Calculations on Y2PtIn (space group P4/mmm) with PBEsol (remark: without LO-TO splitting) yield a highest Γ-point phonon frequency of 181 cm-1.
Calculations on Mn2IrGe (space group P4/mmm) with HSE06 yield an E_f of -0.27 eV per atom.
Calculations on Au2Ga2Te3Se (space group C2) ((001) plane strained biaxially by -3.6%) with N12 yield an energy difference ΔE with respect to the unstrained lattice of 18.01 meV per atom and an average in-plane normal stress (+ tensile, − compressive) of -2.783 GPa.
In experiments on unstrained Ru (P63/mmc), the volume is 13.57 Å³/atom (diffraction). With HSE06, we obtain for hcp ruthenium metal (space group P6_3/mmc) (-1.5% [0001] uniaxial strain) a cell volume per atom of 13.1 Å^3/atom.
With PBEsol, we obtain for K2Pt (space group Fm-3m) an E_f of 0.16 eV per atom.
With PET-OMat-S (machine-learned potential), we obtain for ordered Ti0.75Zr0.25 (space group Cmmm) an E_f of 0.10 eV per atom.
Measurements on RuB2 (orthorhombic layered, puckered boron honeycomb, Pmmn) find a resistivity of 22.5 μΩ cm (315 K, electrical transport). Calculations on ReB2-type ruthenium diboride with r2SCAN yield a ρ_ab (phonon-limited, 300 K) of 92.60 μΩ·cm, a phonon-limited electrical resistivity ρ_c at 300 K of 15.63 μΩ·cm and an electronic MFP λ_e (T = 300 K) of 6.187 nm.
With BEEF-vdW, we obtain for LiVTe2 (space group P6_3/mmc) (remark: doubtful: the result may have an error that comes from the set-up or the analysis; without LO-TO splitting) a highest Γ-point phonon frequency of 288 cm-1.
Experiment gives unstrained NbCo2Al (Fm-3m) a saturation moment per atom of 0.338 μB (at 4.2 or 5 K). Calculations on Heusler NbCo2Al (+4.5% [001]/[110] shear strain) with PBEsol+SOC yield a magnetization M of 0.50 μB per atom.
Calculations on Na2YBiTe4 (space group P2/m) with r2SCAN yield a lowest zone-center optical phonon frequency (negative if imaginary) of 39.80 cm-1, a mean clamped-ion dielectric constant of 8.628 and a mean long-wavelength refractive index of 2.937.
Calculations on Ca3AgMg2 (space group P4/mmm) (with the lattice vectors of Ca3AgIn2) with r2SCAN yield a c-axis resistivity scaling figure of merit (ρ_0λ) of 12.12 10⁻¹⁶ Ω m².
With B1WC, we obtain for CsRbOsO2F4 (space group Cm) ((001) plane strained biaxially by +1.5%) a calculated smallest valence-to-conduction band gap at the same k-point of 2.943 eV.